When potassium lutetium tetrafluoride (Cmcm, orthorhombic) is calculated with r²SCAN, the density is 4.24 g/cm³, the energy above competing phases is 63 meV/atom and the cohesive energy is 5.36 eV/atom. Measurements on KLuF4 (phase not stated) find a density of 5.2 g/cm³. When NaPa3O8 (Pm-3m, cubic) is calculated with r²SCAN+rVV10, the lowest optical vibration at Γ is 114 cm⁻¹ and the highest vibration at Γ, with the longitudinal shift is 674 cm⁻¹. We ran r²SCAN on Ni5Te4 (Pmm2) (wavelength: 633, thickness: 10) and found that its least plasma energy over polarisations is 2.22 eV, its ratio of the second-greatest to the greatest of the three principal plasma energies is 0.75, its reflectance at 633 nm is 57 %, its plasmonic quality −ε1/ε2 at 633 nm is 0.44, its lightness L* is 76 and its redness a* is 4. We ran r²SCAN on HfRh6Si4 (P-6m2, hexagonal) and found that its volume is 14.0 Å³/atom. When Ba2ZnGaH9 (R3, rhombohedral) is calculated with GGA-PBE, the volume is 13.6 Å³/atom. When NaAsS2 (C2/c) is calculated with HSE, the calculated band gap is 2.06 eV. Experimentally, NaAsS2 (P21/c) has a band gap of 2.23 eV. When ScCo2Al (Fm-3m) is calculated with r²SCAN, the redness a* less yellowness b* is -1. We ran r²SCAN+rVV10 on Pb5I2F8 (R3m, rhombohedral) and found that its lowest optical vibration is -32 cm⁻¹ and its top vibration frequency is 402 cm⁻¹. When alpha-quartz-type gallium(III) arsenate (gap: G0W0) is calculated with the Bethe-Salpeter equation (on r²SCAN's bands), the binding energy of the lowest singlet exciton by the Bethe-Salpeter equation is 0.800 eV, the height of the first bright exciton above the lowest singlet is 420 meV, the separation of the lowest singlet from the first that isn't dark is 0.000 meV, the total oscillator strength of the first bright exciton is 1.14 per nm³, the best-polarised oscillator strength of the first bright exciton is 3.4 per nm³ and the height of the lowest singlet exciton above the lowest triplet is 331.0 meV. When BaPb2S3 (Immm, orthorhombic) is calculated with r²SCAN+rVV10, the energy of formation is -1.25 eV/atom. When SiB6 (R-3m) is calculated with r²SCAN, the width of the hyperbolic range of photon energy is 0.30 eV, the chroma C* is 17, the lightness L* is 59, the redness a* is 0.00, the yellowness b* is 17 and the least plasma energy over polarisations is 1.34 eV. We ran isotropic Eliashberg theory in PBEsol on LuHfPb (P4/nmm) and found that its superconducting temperature by isotropic Eliashberg theory is 0.0 K.